Simulation summary

We ran r2SCAN on Nb4Ta3 (space group I4/mmm, No. 139) (+1.5% equibiaxial strain in (110), other strain components zero) (remark: without LO-TO splitting) and found that its highest optical phonon frequency at Γ is 192 cm⁻¹.

We ran LMBJ on ScAcTeO6 (space group P312, No. 149) ([0001] axis strained by +2%, remaining dimensions unchanged) and found that its calculated E_gap is 5.1 eV.

When ZnAlV6 (space group Amm2, No. 38) is calculated with PBEsol, the lowest zone-center optical phonon frequency (negative if imaginary) is 91.45 cm⁻¹, the e-ph coupling constant is 0.592 and the electron mean free path at 300 K is 1.886 nm.

We ran MACE-MPA-0 (machine-learned potential) on AgPtZr6 (space group Pm-3, No. 200) and found that its polycrystalline shear modulus in the Voigt-Reuss-Hill approximation is 32.22 GPa, its Young's modulus (Voigt–Reuss–Hill average) is 88.80 GPa, its elastic stiffness constant C11 is 180.0 GPa, its elastic stiffness constant C12 is 92.19 GPa, its elastic stiffness constant C44 is 26.14 GPa and its VRH Poisson's ratio is 0.378.

When MgCaK2As2 (space group P-4m2, No. 115) is calculated with PBEsol, the average volume per atom is 29 Å³/atom.

When InGaY2N4 (space group R3m) (+3.6% uniaxial strain along [11-20]) is calculated with PBEsol (remark: doubtful), the ε_∞ (isotropic average) is 7.868 and the n_avg (long-wavelength limit, mean over directions) is 2.805.

We ran SevenNet-0 (machine-learned potential) on RuPdF6 (space group R-3, No. 148) (remark: without LO-TO splitting) and found that its highest optical phonon frequency at Γ is 500 cm⁻¹.

When RuVSi (space group I4mm, No. 107) is calculated with PBEsol, the average volume per atom is 13 Å³/atom.

We ran LAK on ZnCd2BeSe4 (space group R3m, No. 160) (remark: doubtful: it includes the strain energy of another functional's geometry) and found that its formation energy per atom is -0.8 eV/atom.

We ran PET-OMAD-S (machine-learned potential) on PbSiGe6 (space group I-4, No. 82) (+3% biaxial strain parallel to (001)) and found that its energy difference ΔE with respect to the unstrained lattice is 11.19 meV per atom and its mean biaxial stress (tension positive) is 2.374 GPa.

We ran r²SCAN+SOC on AlAg2BaS4 (space group I222, No. 23) and found that its N(E) within ~0.2 eV of E_F is 0.362 states/eV per atom.

We ran r2SCAN on Mg2BC2 (space group I4/mmm, No. 139) and found that its formation energy per atom is 0.1 eV/atom.

When PbGa2MgN4 (space group Pmm2, No. 25) is calculated with HSE06, the calculated E_gap is 1.1 eV.

We ran PET-OMat-S+D3(BJ) (machine-learned potential) on RuTiTe (space group F-43m, No. 216) and found that its average κ_L at 300 K is 28.11 W/(m·K) and its isotropic average of the lattice thermal conductivity tensor at 300 K in the absence of isotopic disorder is 30.31 W/(m·K).

We ran rVV10 on AlInTe3 (space group P21/m, No. 11) (applied [010]–[001] shear of +1.2%) and found that its calculated E_gap is 0.3 eV.

When Al2In3AsSb4 (space group R3m, No. 160) (+2% equibiaxial strain in (10-10), other strain components zero) is calculated with PBEsol (remark: without LO-TO splitting), the highest optical phonon frequency at Γ is 329 cm⁻¹.

We ran r2SCAN on YLaK2O4 (space group P2/m, No. 10) (remark: without LO-TO splitting) and found that its highest optical phonon frequency at Γ is 487 cm⁻¹.

When Al7As2Sb5 (space group R3m, No. 160) (uniaxial [11-20] strain of -1%) is calculated with r2SCAN (remark: without LO-TO splitting), the highest optical phonon frequency at Γ is 367 cm⁻¹.

We ran r²SCAN+D3(BJ)-ATM on Ba3B2Hf3O12 (space group P-62m, No. 189) (remark: without LO-TO splitting) and found that its highest optical phonon frequency at Γ is 1344 cm⁻¹.

We ran r²SCAN+D3(BJ) on CdLiNaO2 (space group C2/m, No. 12) (remark: doubtful) and found that its hole eff. mass (directional harmonic avg.) is 0.940 m₀.

When HfCu2MgTe4 (space group I-42m, No. 121) (-3% biaxial strain parallel to (001)) is calculated with PBEsol, the lowest zone-center optical phonon frequency (negative if imaginary) is 35.10 cm⁻¹.

We ran LDA on HgTl2SiSe4 (space group I-42m, No. 121) (at 0.5 GPa) and found that its calculated E_gap is 0.4 eV.

We ran HSE06 on In2AuSrGe (space group I4mm, No. 107) (remark: without LO-TO splitting) and found that its highest optical phonon frequency at Γ is 210 cm⁻¹.

We ran PBEsol+D3(BJ) on RbBrF2 (space group R-3m, No. 166) and found that its calculated E_g (direct) is 2.918 eV.

We ran optB88-vdW on Ba3CaTe4 (space group Cmmm) (-2% biaxial strain in the (001) plane) and found that its energy difference ΔE with respect to the unstrained lattice is 6.848 meV per atom and its mean biaxial stress (tension positive) is -1.420 GPa.

When Cd2RuTi3 (space group P4/mmm, No. 123) is calculated with PBEsol, the N(E) within ~0.2 eV of E_F is 0.926 states/eV per atom, the electron spin polarization in an energy window around E_F is -13.27 %, the polycrystalline shear modulus in the Voigt-Reuss-Hill approximation is 48.52 GPa, the Young's modulus (Voigt–Reuss–Hill average) is 129.1 GPa, the elastic stiffness constant C11 is 211.4 GPa and the elastic stiffness constant C12 is 87.52 GPa.

We ran PBEsol on SnMg4SiO8 (space group P3m1, No. 156) and found that its Debye temperature (elastic) is 469.5 K.

In experiments on N2 (Pa-3) at ambient pressure, the highest zone-centre phonon is 2328 cm⁻¹ (Raman). We ran rVV10 on elemental nitrogen (N) (space group P42/mnm, No. 136) (at 1 GPa) (remark: without LO-TO splitting) and found that its highest optical phonon frequency at Γ is 2319 cm⁻¹.

We ran EAM (force field) on Pd2Pt (space group P-3m1, No. 164) (remark: without LO-TO splitting) and found that its highest optical phonon frequency at Γ is 191 cm⁻¹.

Experiment gives Al0.5In0.5N (alloy, wurtzite, P63mc) an optical gap of 2.56 eV (film, sputtered on sapphire, degenerate n-type 10^20-10^21 cm-3, Burstein-Moss shifted). When AlInN2 (space group P-4m2, No. 115) (at 1.5 GPa) is calculated with GW (G0W0@PBE), the calculated E_g (direct) is 2.151 eV.

We ran PET-OMat-S (machine-learned potential) on AuAgPt2Zr8 (space group I4/mmm, No. 139) and found that its bulk modulus is 117 GPa.

When unstrained LiNbO3 (R3c) is measured, the static permittivity is 28 (single crystal, 298 K, component along modulating field). When ferroelectric LiNbO3 (space group R3c) (+2.4% shear strain between [0001] and [1-100]) is calculated with PBEsol, the static relative permittivity is 38.